According to TASK, the (100) surface of KGdPdO3 (C2/m) (18.8 Å film) has a net spin moment of 1.17 μB per atom.

At the PBEsol level, a neutral O monovacancy (VO) (2-fold site) in a sheet of HfMo2O8 (33-atom cell) (remark: doubtful: the cell isn't fully relaxed) shows an electron affinity χ of 5.28 eV.

According to PBEsol, the monoclinic Ga2AlNAs2(010) surface (No. 8) (3.7 Å film) has an ionization potential of 5.59 eV.

According to HSE06, a neutral La monovacancy (VLa) in tetragonal La2CrIr3P4 (No. 115) (30-atom cell, from the pure elements) (remark: not the ground state; doubtful: it includes the strain energy of another functional's geometry) has a formation enthalpy of 5.53 eV.

At the PBEsol+DMFT level, cubic VCo2Ga (No. 225) shows a largest screened d-shell local moment in the paramagnetic phase of 0.586 μB and a maximum short-time (τ = 0) d-shell moment of 1.832 μB.

According to r2SCAN, P at the S position (PS) in cubic YPd3S4 (No. 223) (1 in 16) has an energy of substitution of 0.79 eV.

At the HSE06 level, N at the C position (NC) (next to 6 Nb) in trigonal TaNb2MoC2 (No. 156) (1 in 8) shows a density of electronic states g(E) within roughly 0.4 eV on either side of the Fermi level of 0.306 states/eV per atom.

At the PBEsol level, Sc at the Y position (ScY) in monoclinic Y2Rh2In (No. 12) (1 in 12) (remark: doubtful: it relaxed to a cell whose proportions differ from the given one's by over 8%) shows an energy of substitution of 0.20 eV.

At the PBEsol level, the monoclinic ordered Hf0.25Zr0.5Ti0.25N(010) surface (No. 12) (4.7 Å film) shows an E_surf of 3.00 J m⁻².

At the r2SCAN level, the tetragonal Cs2TeCl4Br2(100) surface (No. 139) (3.8 Å film) shows an ionization potential of 6.50 eV.

At the optB86b-vdW level, Bi substituting for As (site 3 of 6) in InGa7P2As6 (Cm) (1 in 12) (remark: doubtful: it includes the strain energy of another functional's geometry) shows an energy of substitution of 1.10 eV.

At the r²SCAN+D3(BJ) level, Zn at the Ga position (ZnGa) (site 1 of 4) in tetragonal ordered MgGa4.5Al0.5 (No. 123) (1 in 18) (remark: doubtful: it includes the strain energy of another functional's geometry) shows an energy of substitution of -0.10 eV.

At the r²SCANh level, Gd2S3 (Pnma) shows a calculated largest energy gap near the Fermi level of 1.232 eV, a calculated energy of the lowest unoccupied state relative to the highest occupied state of 1.232 eV and a largest on-site spin moment of 7.019 μB. When Gd2S3 (phase not stated) is measured, the band gap is 2.55 eV.

At the r2SCAN level, a neutral Ge monovacancy (VGe) in tetragonal Ba4GeP (No. 123) (24-atom cell) (remark: doubtful: the average over energy may be far from the value at the Fermi level itself, and can even change the other way) shows a density of electronic states g(E) within roughly 0.4 eV on either side of the Fermi level of 0.691 states/eV per atom.

According to PET-OMat-S (machine-learned potential), monoclinic VRh (No. 10) has a bulk modulus of 219 GPa.

According to SevenNet-l3i5 (machine-learned potential), orthorhombic ordered ZnAl1.5Ga0.5Se2S2 (No. 16) has a polycrystalline transverse sound velocity of 2.611 km s⁻¹ and a Debye temperature from elastic constants of 304.7 K.

At the r2SCAN level, the (001) surface of orthorhombic CsO4I (Pnma) (21.6 Å film) shows a calculated lowest direct bandgap of 3.396 eV.

According to rev-vdW-DF2, Zr at the Mg position (ZrMg) in akimotoite (MgSiO3) (No. 148) (1 in 8) has a calculated largest energy gap near the Fermi level of 5.432 eV and a calculated energy of the lowest unoccupied state relative to the highest occupied state of 0.117 eV. When undoped MgSiO3 (enstatite, Pbca) is measured, the band gap is 8.8 eV (300 K, normal-incidence specular reflectance).

According to PBEsol, HfAuN (Pmmn) has a formation enthalpy of -1.15 eV per atom.

At the r2SCAN level, Y substituting for Ta in Ta3Sn (Pm-3n) (1 in 24) shows an a-axis lattice constant of 5.323 Å, a mean dopant-site bond length (CN = 14) of 3.168 Å and a relative variation of the volume per atom of 1.720 %.

At the SevenNet-l3i5 (machine-learned potential) level, monoclinic Zr10AlSn5 (No. 5) (middle pair) shows an energy change ΔE on forming the pair from isolated defects of 0.061 eV.

According to PBEsol, the rhombohedral BaNiF6(11-20) surface (No. 166) (11.0 Å film) has an ionization potential of 8.31 eV.

At the r2SCAN level, BaNiSi2 (P21/m) (remark: doubtful: this method may have relaxed the cell to another structure than the given one) shows a volume per atom of 20.5 Å³ per atom.

At the HSEsol level, the monoclinic TiAu9(010) surface (No. 12) (8.0 Å film) shows a density of electronic states g(E) within roughly 0.2 eV on either side of the Fermi level of 0.432 states/eV per atom.

At the r2SCAN level, orthorhombic V3Rh5 (No. 38) shows an a-axis lattice constant of 4.290 Å, a lattice parameter b of 5.396 Å and a c-axis lattice parameter of 9.273 Å. Measurements on it find a = 4.32, b = 5.42, c = 9.276 Å (on the paper's own axes).

According to HISS+SOC, an ultrathin sheet of monoclinic ScSbSeTe2 (No. 12) (2 layers) has an ionization potential of 5.62 eV.

At the r2SCAN level, Sc3GaO (Pm-3m) shows a density of electronic states g(E) within roughly 0.4 eV on either side of the Fermi level of 0.633 states/eV per atom.

According to PBEsol, Au at the Ir position (AuIr) (next to 10 Ir and 2 Ti) in cubic TiIr7 (No. 225) (1 in 28) has an energy of substitution of 1.14 eV.

At the PBEsol level, tetragonal Ni7As2Te (No. 139) shows a formation enthalpy of -0.16 eV per atom.

At the LDA level, an ultrathin sheet of monoclinic ordered Hf0.5Zr0.25Ti0.25Se2 (No. 10) (1 layer) shows an ionization potential of 5.56 eV.

At the SevenNet-0 (machine-learned potential) level, Pt at the Au position (PtAu) in tetragonal Zr2AuAl2 (No. 127) (1 in 8) shows an energy of substitution of -0.95 eV.

According to vdW-DF-cx, the monoclinic ordered Mg0.2Cd0.8Se(010) surface (No. 8) (8.6 Å film) (remark: doubtful: it includes the strain energy of another functional's geometry) has an E_surf of 0.48 J m⁻².